NaBeAs (space group P6$_{3}$/mmc), Fe atom occupying a Be lattice site (FeBe), 1 in 8
functional: LDA
remark: doubtful: the moment doesn't fit the electron count, so bands are partly filled on this k-mesh
calculated energy gap between occupied and unoccupied states: 0.000 eV

MoCrAl (space group I4mm)
functional: SevenNet-l3i5 (machine-learned potential)
formation enthalpy: -0.12 eV atom⁻¹

TiSn3S8 (space group R-3m), neutral S vacancy (next to 3 Sn), 24-atom cell, from the pure elements
functional: PET-OMat-S (machine-learned potential)
E$_{form}$: 0.94 eV

B2 RuAl, (110) facet, 10.5 Å film
functional: r2SCAN
near-Fermi-level density of states (DOS, window half-width ≈ 0.2 eV): 0.903 states/eV per atom

B2 ScAl (space group Pm-3m), (110) surface, 7.1 Å film
functional: WC
work function φ: 3.97 eV

HgAl$_{2}$S$_{4}$ (space group P$\bar{4}$2m), Cl atom occupying a S lattice site (ClS), 6.25% Cl
functional: PBE
unit-cell edge length a: 5.231 Å
unit cell dimension c: 6.166 Å
average distance from the dopant site to its 3 nearest neighbors: 2.647 Å
volumetric strain based on volume per atom: 3.755 %

WMo$_{2}$S$_{6}$ (space group Cm), nanosheet, 1 layer
functional: PBE+D3(BJ)
cleavage energy E$_{cl}$: 0.53 J/m²

In$_{6}$P$_{5}$As (space group Cm)
functional: PBE
remark: doubtful: it includes the strain energy of another functional's geometry
formation enthalpy: -0.25 eV atom⁻¹

GaN (space group R-3m), (11-20) surface, 4.7 Å film
functional: PBEsol
calculated E$_{gap}$: 0.00 eV
experiment: bulk GaN (2H, P63mc): band gap = 3.4 eV

hcp Ni (space group P6$_{3}$/mmc), (10$\bar{1}$0) facet, 12.7 Å film
functional: PBEsol
mean nearest-neighbour distance: 2.414 Å
film thickness measured between the outermost atomic centers: 11.07 Å
minimum distance between any two atoms: 2.375 Å

ordered Zr$_{0.5}$Hf$_{0.5}$Si (space group P2$_{1}$/m), (010) facet, 3.8 Å film
functional: r2SCAN
work function φ: 3.94 eV

ordered Ge$_{0.375}$Si$_{0.625}$ (space group Cm)
functional: PBE
calculated widest gap in the density of states around E$_{F}$: 0.563 eV
calculated energy gap between occupied and unoccupied states: 0.563 eV

Ti$_{3}$VO$_{8}$ (space group C2/m)
functional: PBEsol
volume: 10.2 A^3/atom

ScAl3C3 (space group P63/mmc), Sn substituting for Al (4-fold site), 1 in 18
functional: LAK
remark: doubtful: it includes the strain energy of another functional's geometry
substitutional energy: 2.96 eV

MoSeTe, Br atom occupying a Te lattice site (BrTe) (site 1 of 2) in a sheet, 12.5% Br
functional: LDA
remark: doubtful
work function φ: 5.07 eV

hcp Cu (space group P63/mmc)
functional: LDA
near-Fermi-level density of states (DOS, window half-width ≈ 0.2 eV): 0.334 states/eV per atom
Fermi velocity averaged over the Fermi surface: 9.661 10⁵ m/s

Mg$_{2}$Pd$_{3}$O$_{8}$ (space group P6$_{3}$mc), neutral O vacancy (VO) (next to 3 Pd), 26-atom cell, from the pure elements
functional: PBEsol
E$_{form}$: 1.58 eV

Li$_{2}$GeSeS$_{2}$ (space group Cc)
functional: PBE
mass per unit volume: 2.890 g/cm^3
mean nearest-neighbour distance: 2.311 Å
unit-cell edge length a: 6.729 Å
unit-cell parameter b: 12.32 Å
unit cell dimension c: 6.558 Å
conventional-cell β: 104.0 degrees

HfMoN$_{2}$ (space group P$\bar{6}$m2), (11$\bar{2}$0) facet, 5.9 Å film
functional: PBEsol
mean nearest-neighbour distance: 2.076 Å
film thickness measured between the outermost atomic centers: 4.522 Å
minimum distance between any two atoms: 2.000 Å

Hf$_{2}$ZrS$_{3}$Se$_{3}$ (space group Cm)
functional: PBE+D3(BJ)
direction-averaged hole mass m$_{h}$ (harmonic mean): 0.356 mₑ

face-centered cubic La, (001) facet, 10.2 Å film
functional: CHGNet 0.3.0 (machine-learned potential)
specific surface energy: 0.54 J/m²

Mg3Au (space group P63/mmc), (0001) surface, 17.1 Å film
functional: PBEsol
calculated E$_{gap}$: 0.00 eV

TiTaRu$_{4}$Al$_{2}$ (space group R$\bar{3}$m), (11$\bar{2}$0) facet, 6.4 Å film
functional: PBEsol
near-Fermi-level density of states (DOS, window half-width ≈ 0.2 eV): 0.656 states/eV per atom

rock-salt ZrN (space group Fm-3m), (110) surface, 4.8 Å film
functional: AM05
near-Fermi-level density of states (DOS, window half-width ≈ 0.2 eV): 0.583 states/eV per atom

Cr$_{3}$Te$_{2}$Se (space group P$\bar{6}$m2), (11$\bar{2}$0) facet, 5.7 Å film
functional: PBE
calculated E$_{gap}$: 0.00 eV

SnSi$_{5}$C$_{6}$ (space group P3m1), Ga atom occupying a Si lattice site (GaSi) (site 1 of 5), 1 in 15
functional: SCAN
remark: doubtful: it includes the strain energy of another functional's geometry
substitutional energy: 2.22 eV

bcc In, (111) facet, 4.3 Å film
functional: PBE
work function φ: 4.02 eV
experiment: In (I4/mmm): work function = 4.12 eV

ordered Ga$_{1.5}$Al$_{0.5}$O$_{3}$ (space group R3), Pb atom occupying an Al lattice site (PbAl), 1 in 4
functional: PBE
remark: doubtful
total spin moment per cell: 0.926 μB

C40 CrSi$_{2}$ (space group P6$_{2}$22), (0001) facet, 8.4 Å film
functional: r2SCAN
remark: doubtful
work function φ: 4.18 eV
experiment: CrSi2 (P6222): work function = 3.78 eV

WAs$_{2}$ (space group C2/m), (100) facet, 11.9 Å film
functional: PBE
near-Fermi-level density of states (DOS, window half-width ≈ 0.2 eV): 0.560 states/eV per atom

CoSn2 (space group I4/mcm), (101) surface, 4.1 Å film
functional: PBE
near-Fermi-level density of states (DOS, window half-width ≈ 0.2 eV): 1.025 states/eV per atom

SnGeSe4 (space group P2/m), sheet, 1 layer
functional: PBE+D3(BJ)
E$_{vac}$ − E$_{CBM}$: 5.49 eV